{"compound": "monoclinic GaPV2O8", "space_group": "C2/m, monoclinic", "method": "SevenNet-l3i5 (machine-learned potential)", "remark": "without LO-TO splitting", "highest Γ-point phonon frequency [cm-1]": 824}
{"compound": "monoclinic VSc2C2", "space_group": "C2/c, monoclinic", "method": "r²SCAN", "EPC constant λ": 0.265, "electron mean free path λ (300 K) [nm]": 6.081}
{"compound": "tetragonal MgK2GeSe4", "space_group": "I-42m, tetragonal", "method": "r²SCAN", "static dielectric constant κ": 8}
{"compound": "orthorhombic SnAu2BaSe4", "space_group": "I222, orthorhombic", "method": "LDA", "remark": "doubtful: it includes the strain energy of another functional's geometry", "ΔHf [eV per atom]": -0.6}
{"compound": "monoclinic Sc2Ag2S3Se", "space_group": "C2, monoclinic", "method": "HSE", "calculated band-gap energy [eV]": 2.7}
{"compound": "wolframite InTaO4", "space_group": "P2/c", "system": "-1% uniaxial strain along [010]", "method": "GGA-PBEsol", "static dielectric constant κ": 18}
{"compound": "trigonal ZnIr3Sc2", "space_group": "P-3m1, trigonal", "method": "PET-OMat-S (machine-learned potential)", "Hill shear modulus [GPa]": 54.65, "Young's modulus (Voigt–Reuss–Hill average) [GPa]": 147.7, "elastic modulus C11 [GPa]": 257.2, "elastic modulus C12 [GPa]": 125.3, "elastic modulus C13 [GPa]": 112.0, "elastic modulus C33 [GPa]": 275.8}
{"compound": "orthorhombic GaAuZr2", "space_group": "Pmmm, orthorhombic", "method": "AM05", "atomic volume [Å³ per atom]": 19}
{"compound": "CdZn2STe2", "space_group": "I-4m2", "method": "HSE", "ΔHf [eV per atom]": -0.7}
{"compound": "tetragonal Zn2Ir2LaB", "space_group": "P4/mmm, tetragonal", "method": "MACE-MPA-0 (machine-learned potential)", "elastic modulus C44 [GPa]": 65.99, "Poisson's ratio νH in the Hill approximation": 0.275, "vL (polycrystal) [km/s]": 4.715, "shear sound speed (polycrystalline) [km/s]": 2.626, "θD^el [K]": 339.8}
{"compound": "tetragonal PbRh4Y4Si3", "space_group": "I4mm, tetragonal", "method": "HSE", "ΔHf [eV per atom]": -1.0}
{"compound": "tetragonal ZnCaGeH", "space_group": "P4/nmm, tetragonal", "method": "r²SCAN", "density of electronic states g(E) within roughly 0.2 eV on either side of the Fermi level [states/eV per atom]": 0.272}
{"compound": "VPd2Au", "space_group": "P4/mmm", "method": "GGA-PBEsol", "⟨ρλ⟩ (orientational average) [10⁻¹⁶ Ω m²]": 7.031, "basal-plane resistivity scaling figure of merit (ρ0λ) [10⁻¹⁶ Ω m²]": 6.061, "ρ × λ parallel to the c axis [10⁻¹⁶ Ω m²]": 10.34, "Poisson's ratio νH in the Hill approximation": 0.353, "vL (polycrystal) [km/s]": 4.684, "shear sound speed (polycrystalline) [km/s]": 2.229}
{"compound": "tetragonal AlGaScN3", "space_group": "I4mm, tetragonal", "system": "at p = 10 GPa", "method": "HSE", "calculated Eg^dir [eV]": 1.919}
{"compound": "Pt2Mo-type Ni2V", "space_group": "Immm, orthorhombic", "method": "HSE", "atomic volume [Å³ per atom]": 11, "observed": "volume = 11.57 Å³/atom (diffraction)"}
{"compound": "orthorhombic GeNb3C3Sn", "space_group": "Pmm2, orthorhombic", "method": "HLE17", "calculated band-gap energy [eV]": 0.0}
{"compound": "hexagonal MoMgN2", "space_group": "P6_3/mmc, hexagonal", "system": "(10-10) in-plane biaxial strain of -4.5%", "method": "HSE", "calculated Eg^dir [eV]": 1.981}
{"compound": "rhombohedral Mn (manganese metal)", "space_group": "R-3m, rhombohedral", "system": "(0001) in-plane biaxial strain of +1%", "method": "r²SCAN", "out-of-plane strain ε⊥ for the (0001) orientation [%]": -0.677}
{"compound": "monoclinic GaAl2Zn6V3", "space_group": "C2/m, monoclinic", "system": "at p = 6 GPa", "method": "PET-OMAD-S (machine-learned potential)", "wavenumber of the lowest-lying optical phonon at the Brillouin zone centre (negative if imaginary) [cm-1]": 120.7}
{"compound": "tetragonal AlRh2Mo", "space_group": "I4/mmm, tetragonal", "method": "HSE", "remark": "doubtful: it includes the strain energy of another functional's geometry", "ΔHf [eV per atom]": -0.6}
{"compound": "tetragonal SnMnRb2S4", "space_group": "I-42m, tetragonal", "method": "GGA-PBEsol", "bulk modulus [GPa]": 25}
{"compound": "trigonal Ir2Pt", "space_group": "P-3m1, trigonal", "method": "GGA-PBEsol", "bulk modulus [GPa]": 351}
{"compound": "tetragonal GaTiZr2", "space_group": "P4/mmm, tetragonal", "method": "SCAN+rVV10", "atomic volume [Å³ per atom]": 19}
{"compound": "tetragonal Li2K2SeTe", "space_group": "P4mm, tetragonal", "method": "GGA-PBEsol", "remark": "without LO-TO splitting", "highest Γ-point phonon frequency [cm-1]": 354}
{"compound": "orthorhombic Si2Ge3C", "space_group": "Imm2, orthorhombic", "system": "+1% equibiaxial strain in (001), other strain components zero", "method": "HSE", "remark": "without LO-TO splitting", "highest Γ-point phonon frequency [cm-1]": 657}
{"compound": "tetragonal InCs4F5", "space_group": "I4, tetragonal", "method": "LDA", "remark": "doubtful: it includes the strain energy of another functional's geometry", "ΔHf [eV per atom]": -2.6}
{"compound": "cubic VCsN2", "space_group": "Fd-3m, cubic", "method": "r²SCAN", "signed birefringence (nε − nω)": 0.000}
{"compound": "Sr2IrH5", "space_group": "I4mm", "system": "+1.2% uniaxial strain along [001]", "method": "HSE", "strain averaged over the two transverse directions [%]": -0.239}
{"compound": "cubic perovskite HgCsF3", "space_group": "Pm-3m, cubic", "system": "(111) in-plane biaxial strain of -2.4%", "method": "PBEsol+D3(BJ)", "remark": "doubtful", "hole effective mass (harmonic mean over directions) [m_e]": 0.761}
{"compound": "tetragonal CdSiN2", "space_group": "I-4m2, tetragonal", "method": "RPA@r2SCAN", "ΔHf [eV per atom]": 0.5}
{"compound": "IrRh2Pt", "space_group": "I-4m2", "method": "TPSS", "remark": "doubtful: it includes the strain energy of another functional's geometry", "ΔHf [eV per atom]": 0.0}
{"compound": "YNi2Si2", "space_group": "I4/mmm", "method": "r²SCAN", "atomic volume [Å³ per atom]": 15, "observed": "volume = 14.97 Å³/atom (diffraction)"}